* BaCaMg₈Y₂ in P3m1: PBEsol atomic volume 27.4 A^3/atom
* Cd₄Se₂STe in Amm2: PBE atomic volume 30.4 A^3/atom
* ordered Mg₀.₂₅Zn₀.₇₅O in Pm3̄m: PBE atomic volume 10.0 A^3/atom
* ordered Ba₀.₂₅Sr₀.₇₅S in Pm3̄m: PBE+D3 (remark: doubtful) atomic volume 28.4 A^3/atom
* chalcopyrite lithium indium telluride: PBEsol atomic volume 32.4 A^3/atom
* antifluorite lithium selenide: MS2 atomic volume 17.7 A^3/atom; vs experiment: volume 18.05 Å³/atom (diffraction)
* FeB-type TiSi in Pnma: PBE atomic volume 14.9 A^3/atom
* Cs₂Pb₂I₅Br in I4/mmm: SCAN atomic volume 48.5 A^3/atom
* ordered CdTe₀.₂₅Se₀.₇₅ in P4̄3m: PET-OMat-S+D3(BJ) (machine-learned potential) atomic volume 30.1 A^3/atom
* ilmenite-type cadmium titanate: PBE atomic volume 12.3 A^3/atom; vs experiment: volume 11.85 Å³/atom (diffraction)
* ScGaAl₂P₄ in Pm: GFN1-xTB (tight binding) atomic volume 21.4 A^3/atom
* Pb₃SeTe₂ in P3̄m1: PBEsol atomic volume 31.7 A^3/atom
* Ta3Pb3SeS5 in P31m: PET-OMat-S (machine-learned potential) atomic volume 22.7 A^3/atom
* LiNbO3-type lithium tantalate: CHGNet 0.3.0 (machine-learned potential) atomic volume 10.9 A^3/atom; vs experiment: volume 10.56 Å³/atom (diffraction)
* NaSbTe2 in C2/m: PBEsol atomic volume 30.9 A^3/atom
* Ta₂NbRu₃ in P4/mmm: PET-OMat-S (machine-learned potential) atomic volume 16.2 A^3/atom
* CaPbTi2O6 in Pmm2: SevenNet-0 (machine-learned potential) atomic volume 13.7 A^3/atom
* YCl (yttrium monochloride) in R3̄m: r2SCAN+rVV10 atomic volume 28.0 A^3/atom
* ilmenite sodium niobate: PBEsol+D3(BJ)-ATM atomic volume 12.4 A^3/atom; vs experiment: volume 12.83 Å³/atom (diffraction)
* PtPdSi2 in Pmn21: r2SCAN atomic volume 14.9 A^3/atom
* In2CO in P3m1: PBE atomic volume 17.1 A^3/atom
* ordered AlAs₀.₂₅P₀.₇₅ in P6₃mc: GFN1-xTB (tight binding) atomic volume 21.4 A^3/atom
* ordered Cd₀.₂₅Mg₀.₇₅O in Amm2: PBE atomic volume 14.2 A^3/atom
* HfSTe in P3m1: PBE+D3(BJ) atomic volume 25.1 A^3/atom
* MnFe₂Co in P4mm: PBEsol atomic volume 10.9 A^3/atom
* ordered Hg₀.₅Cd₀.₅Te in P4̄m2: PBE atomic volume 35.8 A^3/atom
* rutile magnesium fluoride in P4₂/mnm: PBEsol+D3 atomic volume 11.1 A^3/atom; vs experiment: volume 10.88 Å³/atom (diffraction)
* Ag2TlInI4 in I422: WC atomic volume 31.5 A^3/atom
* ordered Si₀.₆₂₅Ge₀.₃₇₅ in P4̄3m: GFN1-xTB (tight binding) atomic volume 22.8 A^3/atom
* SnSi5Ge6 in Cm: PBE atomic volume 23.3 A^3/atom
* YI₃ (yttrium iodide) in R3̄: SevenNet-l3i5+D3(BJ) (machine-learned potential) atomic volume 40.6 A^3/atom; vs experiment: volume 42.23 Å³/atom (293 K, diffraction)
* ScAgP₂S₆ in P3̄1c: PBE+D3(BJ) atomic volume 20.5 A^3/atom; vs experiment: volume 21.28 Å³/atom (diffraction)